Simulation summary

Ca3GeO (space group Imma) / MACE-MPA-0 (machine-learned potential) / volume 22 Å³/atom; vs experiment: Ca3GeO (Pm-3m): volume = 21.14 Å³/atom (diffraction)
Zr3N4 (space group C2/m) / MS2 (remark: doubtful: it includes the strain energy of another functional's geometry) / formation energy -1.7 eV/atom
KInF2Cl2 (space group P4/mmm) / RS-DDH / calculated smallest direct gap 6.929 eV / median energy of the optical transitions 13.84 eV
TaNb2CN2 (space group Cm) / HSE06 / calculated band gap 0.0 eV